Calculated properties

At the DFT (r2SCAN) level, RhIrP (space group F$\bar{4}$3m) shows a volume of 14.1 Å³ per atom.
According to DFT (r2SCAN), Rh$_{3}$Ga$_{2}$Ge$_{5}$ (space group I4/mmm) has a volume of 16.3 Å³ per atom.
In the lab, Ag3AsS4 (Pmn21) shows a volume of 22.33 Å³/atom (diffraction). According to DFT (r2SCAN), Ag$_{3}$AsS$_{4}$ (space group Pmn2$_{1}$) has a volume of 22.6 Å³ per atom.
According to r²SCAN+rVV10, CaInAlTe$_{4}$ (space group P4/nbm) has a volume of 33.0 Å³ per atom.